Simulation summary

We ran PBEsol on monoclinic TiSn₃S₄Te₄ (space group C2) and found that its unit cell dimension a is 12.86 Å, its b is 7.692 Å, its lattice parameter c is 7.475 Å, its ρ is 5.440 g/cc, its mean nearest-neighbor separation is 2.610 Å and its ∠(a, c) of the conventional cell is 120.6 degrees.

When hexagonal ZnAu₂Ga (space group P6₃/mmc) is calculated with r2SCAN, the unit cell dimension a is 4.320 Å, the lattice parameter c is 8.628 Å, the ρ is 12.60 g/cc, the mean nearest-neighbor separation is 2.675 Å, the shortest Ga nearest-neighbour distance is 2.621 Å and the distance from gallium to the furthest atom in its first coordination sphere is 2.621 Å.

We ran PBEsol on Ba2InBi5 (space group I4mm) and found that its unit cell dimension a is 7.080 Å, its lattice parameter c is 10.31 Å, its ρ is 9.219 g/cc, its mean nearest-neighbor separation is 3.400 Å, its shortest Ba nearest-neighbour distance is 3.541 Å and its distance from barium to the furthest atom in its first coordination sphere is 3.601 Å.

We ran r2SCAN on TaMo8 (space group I4/mmm) (at 1.5 GPa) and found that its unit cell dimension a is 9.488 Å, its lattice parameter c is 3.165 Å, its ρ is 11.05 g/cc, its mean nearest-neighbor separation is 2.716 Å, its shortest Mo nearest-neighbour distance is 2.690 Å and its distance from molybdenum to the furthest atom in its first coordination sphere is 2.765 Å.

When cubic NaBaHgBi (space group F4̄3m) is calculated with HSE06, the unit cell dimension a is 8.157 Å, the ρ is 6.974 g/cc and the mean nearest-neighbor separation is 3.532 Å.

We ran r2SCAN on Cs2UO2Cl4 (space group C2/m) (+1.5% biaxial strain in the (010) plane) and found that its unit cell dimension a is 12.19 Å, its b is 7.627 Å, its lattice parameter c is 5.967 Å, its ρ is 4.135 g/cc, its mean nearest-neighbor separation is 2.530 Å and its shortest Cs nearest-neighbour distance is 3.352 Å. When Cs2UO2Cl4 (C2/m) is measured, a = 11.829, b = 7.648, c = 5.781 Å (single crystal, 100 K, single-crystal X-ray diffraction, on the paper's own axes).

We ran PBEsol on tetragonal Mg₂GdAg (space group I4/mmm) (at p = 4.5 GPa) and found that its unit cell dimension a is 4.816 Å, its lattice parameter c is 6.844 Å, its ρ is 6.564 g/cc, its mean nearest-neighbor separation is 2.954 Å, its shortest Gd nearest-neighbour distance is 2.954 Å and its distance from gadolinium to the furthest atom in its first coordination sphere is 2.954 Å.

We ran r2SCAN on orthorhombic Sc₂ZrNiCu₂Al₃ (space group Amm2) and found that its unit cell dimension a is 3.558 Å, its b is 11.98 Å, its lattice parameter c is 6.859 Å, its ρ is 5.087 g/cc, its mean nearest-neighbor separation is 2.590 Å and its shortest Sc nearest-neighbour distance is 2.737 Å.